Calculated properties

Q: What does r²SCAN give for the (20-21) surface of Pd2As in P-62m?
A: The surface energy per unit area is 0.8 J/m².

Task: estimate the HSE result for Ba3Lu4O9 (barium lutetium oxide) in R32.
Answer: calculated electronic band gap 4.7 eV
In experiments on Ba3Lu4O9 (R3), the band gap is 5.64 eV (powder, diffuse reflectance).

Q: What does r²SCAN give for intermetallic FeBi in P63/mmc?
A: The volumetric mass density is 10.29 g/cm³, the energy relative to the most stable decomposition products is 368 meV atom⁻¹, the E_coh is 3.10 eV per atom and the density of states at the Fermi energy is 0.45 per eV per atom.

Q: What does r²SCAN give for CuGeAsSe in Pmn21?
A: The volumetric mass density is 5.54 g/cm³, the energy relative to the most stable decomposition products is -12 meV atom⁻¹ and the E_coh is 3.49 eV per atom.